DFT results

ScInN2 [C2/m, #12]; DFT-LDA; direction-averaged hole mass mh (harmonic mean): 0.523 m₀
AuGaO2 [P63/mmc, #194], on the lattice of AgGaO2; GGA-PBE; VRH shear modulus G: 55.36 GPa; Young's modulus (Voigt–Reuss–Hill average): 148.1 GPa; elastic stiffness coefficient c11: 229.2 GPa; elastic stiffness coefficient c12: 92.79 GPa; elastic stiffness coefficient c13: 92.84 GPa; elastic stiffness coefficient c33: 391.9 GPa
HfSi3C4 [P3m1, #156], at 6 GPa; mBJ; direction-averaged hole mass mh (harmonic mean): 0.480 m₀
Pd3CoSe2Te2 [P3m1, #156], +2.4% biaxial strain in the (0001) plane; GGA-PBE; length of lattice vector a: 4.072 Å; lattice parameter c: 11.04 Å; density ρ: 8.285 g cm⁻³; mean NN distance: 2.667 Å; d_min(Se–first shell): 2.583 Å; maximum distance from Se to its first-shell neighbors: 2.823 Å
rock-salt gallium antimonide; PET-OMat-S (machine-learned potential); average volume per atom: 24.1 Å³ per atom
YGaN2 [P-4m2, #115]; GGA-PBEsol; electron effective mass: 0.21 m₀
Mo2PtAg [Pmm2, #25], +1% uniaxial strain along [001]; GGA-PBE; calculated Eg: 0.00 eV
hafnium titanate [I-4m2, #119], +2% biaxial strain in the (001) plane; PBE+U; calculated direct band gap: 2.701 eV
tungsten carbide [Fm-3m, #225]; revPBE; total DOS at the Fermi energy: 0.548 states/eV per atom
Cu3In2AlO6 [C2/m, #12], +3% biaxial strain in the (010) plane; GGA-PBE (remark: doubtful); direction-averaged hole mass mh (harmonic mean): 1.266 m₀
BaSrV2O6 [P-6m2, #187], spins ferromagnetic; GGA-PBEsol; maximum atom-resolved spin moment: 0.220 Bohr magnetons
rock-salt ScAs [Fm-3m]; GGA-PBEsol; density ρ: 5.011 g cm⁻³; mean NN distance: 2.708 Å; length of lattice vector a: 5.416 Å; mean bond length between the Sc site and its 6 nearest neighbours: 2.708 Å; vs measured: a = 5.49 Å (rock-salt)
MoWO6 [P4mm, #99], -2.4% biaxial strain in the (001) plane, other dimensions held; SevenNet-0 (machine-learned potential) (remark: without LO-TO splitting); highest-frequency Γ mode without LO–TO splitting: 1041 cm⁻¹
GaAlAsSb [R3m, #160], +6.75% shear strain between [0001] and [1-100]; r²SCAN; strain energy per atom: 11.79 meV per atom; shear stress: 2.100 GPa
Sr2TiBiO6 [P4/mmm]; vdW-DF2 (remark: doubtful); DOS near EF (about ±0.2 eV): 0.057 states/eV per atom
InGaO3 [R3c, #161], +3% biaxial strain in the (0001) plane; GGA-PBEsol; length of lattice vector a: 5.425 Å; lattice parameter c: 13.46 Å; density ρ: 6.750 g cm⁻³; mean NN distance: 2.008 Å; d_min(O–first shell): 1.972 Å; maximum distance from O to its first-shell neighbors: 2.274 Å
WVC2 [Pmm2], +3% biaxial strain in the (001) plane; optB88-vdW; average volume per atom: 10.4 Å³ per atom
EuPd2Sn2 [P4/nmm], +1.5% biaxial strain in the (100) plane; GGA-PBEsol; lattice parameter c: 10.85 Å; density ρ: 9.002 g cm⁻³; mean NN distance: 2.791 Å; d_min(Eu–first shell): 3.431 Å; maximum distance from Eu to its first-shell neighbors: 3.628 Å; (100) out-of-plane strain: -1.965 %; vs measured: unstrained EuPd2Sn2 (P4/nmm): a = 4.624, c = 10.458 Å (single crystal, single-crystal X-ray diffraction)
HfTiSi2 [Cmmm, #65]; MACE-MPA-0 (machine-learned potential); average volume per atom: 16.2 Å³ per atom
CdZnS2 [P-4m2, #115], at 3 GPa; HSEsol; calculated direct band gap: 2.589 eV
CdZnO2 [P3m1, #156], -1.5% biaxial strain in the (0001) plane; DFT-LDA; strain energy per atom: 2.739 meV per atom; mean in-plane normal stress in the tension-positive convention: -2.187 GPa
Zr2N2O [P21/m, #11], +1.5% biaxial strain in the (001) plane; PBE0@PBE; calculated Eg: 2.92 eV
titanium [Fm-3m, #225]; CHGNet 0.3.0 (machine-learned potential); polycrystalline P-wave velocity: 4.473 km s⁻¹; vt (polycrystal): 1.150 km s⁻¹; Debye temperature derived from elastic moduli: 150.7 K; vs measured: Ti (P63/mmc): longitudinal speed of sound = 6.07 km/s (polycrystal, 295 K), transverse speed of sound = 3.1 km/s; Ti (α, hcp, P63/mmc): Debye temperature = 426 K
In3Ga2AsSb4 [R3m]; GGA-PBEsol; length of lattice vector a: 4.440 Å; lattice parameter c: 54.53 Å; density ρ: 5.596 g cm⁻³; mean NN distance: 2.687 Å; d_min(Ga–first shell): 2.643 Å; maximum distance from Ga to its first-shell neighbors: 2.693 Å
H12CuSnN2O6 [P-1, #2], +3% biaxial strain in the (100) plane, other dimensions held; rev-vdW-DF2; magnetic moment: 0.05 Bohr magnetons per atom
MoSe2, sheet; r²SCAN; direction-averaged hole mass mh (harmonic mean): 0.591 m₀
Sn2Ge2SeTe3 [Pm, #6], +1% biaxial strain in the (001) plane, other dimensions held; PBE0@PBE; calculated Eg: 1.49 eV
Fe3Co2Mn [P4/mmm, #123], -2% biaxial strain in the (001) plane; GGA-PBE; magnetic moment: 2.01 Bohr magnetons per atom
GaAlP2 [P-4m2, #115]; PET-OMat-S (machine-learned potential) (remark: without LO-TO splitting); highest-frequency Γ mode without LO–TO splitting: 424 cm⁻¹
SrAl4 [I4/mmm], -3% uniaxial strain along [001]; GGA-PBE; mean strain normal to the load axis: 0.896 %
KLaSn2O6 [P4/mmm], +2% uniaxial strain along [001]; PBE+D3 (remark: doubtful); direction-averaged hole mass mh (harmonic mean): 2.227 m₀
Li4ZrCO6 [C2, #5], on the lattice of Li4TiCO6; GGA-PBEsol; calculated direct band gap: 4.265 eV